First-principles data

We ran PET-OMAD-S (machine-learned potential) on MoPt2 [Immm] ((001)-plane biaxial strain: +2.4%) and found that its cell volume per atom is 15 Å³/atom. Measurements on unstrained MoPt2 (Immm) find a volume of 15.06 Å³/atom (diffraction).
We ran Stillinger-Weber (force field) on HgZn3S4 [P3m1] ((0001)-plane biaxial strain: +0.75%) and found that its cell volume per atom is 21 Å³/atom.
When TaW3S6Te2 [P-6m2] (+1.5% biaxial strain in the (0001) plane) is calculated with PBE+D3(BJ), the cell volume per atom is 20 Å³/atom.
When Ba2MgIrO6 [Fm-3m] (at 10 gigapascals) is calculated with PET-OMat-S (machine-learned potential) (remark: not the ground state), the cell volume per atom is 13 Å³/atom.
When LuSbO4 [P2_12_12] is calculated with PBE, the cell volume per atom is 13 Å³/atom.
We ran PET-OMat-S (machine-learned potential) on TiNbCo4Al2 [Pmm2] (-2% uniaxial strain along [001]) and found that its cell volume per atom is 13 Å³/atom.
We ran r2SCAN on Rb2Sn2O3 [R-3m] and found that its cell volume per atom is 23 Å³/atom. Measurements on it find a volume of 23.07 Å³/atom (diffraction).
We ran rev-vdW-DF2 on MoSO6 [Pmn2_1] (at 1 gigapascals) and found that its cell volume per atom is 13 Å³/atom. As measured, MoSO6 (C2/c) at ambient pressure has a volume of 14.02 Å³/atom (diffraction).
When Pb2CGe [Cm] ((100)-plane biaxial strain: -2%) is calculated with PET-MAD-S 1.6 (machine-learned potential), the cell volume per atom is 24 Å³/atom.
We ran rev-vdW-DF2 on NbW3S8 [Pmm2] and found that its cell volume per atom is 18 Å³/atom.
When L12 Ni3Fe [Pm-3m] (+2% biaxial strain in the (001) plane) is calculated with PBEsol, the cell volume per atom is 11 Å³/atom. Experiment gives unstrained Ni3Fe (Pm-3m) a volume of 11.14 Å³/atom (diffraction).
We ran SevenNet-0 (machine-learned potential) on CdZnSn2O6 [R3] ((0001)-plane biaxial strain: +0.5%) and found that its cell volume per atom is 13 Å³/atom.
We ran TPSS on BiSbO4 [Cmmm] (ε_[010] = +1.6%, uniaxial) and found that its cell volume per atom is 15 Å³/atom. In the lab, unstrained BiSbO4 (C2/c) shows a volume of 12.86 Å³/atom (293 K, diffraction).
We ran optB88-vdW on Ge4SSe3 [Pmm2] and found that its cell volume per atom is 24 Å³/atom.
When Hf3CN2 [P6_322] ((0001)-plane biaxial strain: +0.8%) is calculated with r2SCAN, the cell volume per atom is 12 Å³/atom.
We ran PBE+D3(BJ) on Ga4TeSe2S [P3m1] (ε_[11-20] = +0.5%, uniaxial) and found that its cell volume per atom is 25 Å³/atom.
We ran PBE on ZrTiSi2 [Pmn2_1] ((001)-plane biaxial strain: -0.8%) and found that its cell volume per atom is 16 Å³/atom.
We ran MACE-MPA-0 (machine-learned potential) on Nd2TiAlO6 [P4/mmm] (remark: not the ground state) and found that its cell volume per atom is 12 Å³/atom.
When BiTe2 [C2/m] is calculated with PET-OMAD-S+D3(BJ) (machine-learned potential), the cell volume per atom is 30 Å³/atom.
We ran MACE-MPA-0 (machine-learned potential) on FeCoAl2As2 [R-3m] (+1% biaxial strain in the (11-20) plane) and found that its cell volume per atom is 15 Å³/atom.
We ran WC on CuTe [P6_3/mmc] and found that its cell volume per atom is 25 Å³/atom. In the lab, CuTe (Pmmn) shows a volume of 22.45 Å³/atom (diffraction).
When Hf2ZrNbO8 [Amm2] is calculated with PBEsol, the cell volume per atom is 11 Å³/atom.
We ran PBE on Ag3NbSe4 [P-43m] and found that its cell volume per atom is 31 Å³/atom.
When FeCoF4 [Cmmm] is calculated with SevenNet-0 (machine-learned potential), the cell volume per atom is 13 Å³/atom.
We ran PET-OMAD-S (machine-learned potential) on CdSiN2 [P3m1] (at 10 gigapascals) and found that its cell volume per atom is 11 Å³/atom.
We ran PBEsol on Ta4WN5 [P-6m2] and found that its cell volume per atom is 11 Å³/atom.
When γ-Ge3N4 [Fd-3m] is calculated with PBEsol, the cell volume per atom is 10 Å³/atom.
When GaAl2InO6 [R3] is calculated with PBEsol, the cell volume per atom is 10 Å³/atom.
When LuAu2In [Fm-3m] is calculated with PBE, the cell volume per atom is 21 Å³/atom. In the lab, it shows a volume of 19.84 Å³/atom (diffraction).
We ran PBEsol on Ga3AlN2As2 [Cm] and found that its cell volume per atom is 16 Å³/atom.
We ran PET-OMAD-S (machine-learned potential) on Li3AgC2O6 [C2/m] (at 12 GPa) and found that its cell volume per atom is 9 Å³/atom.
We ran PBE on GaSb and found that its cell volume per atom is 30 Å³/atom.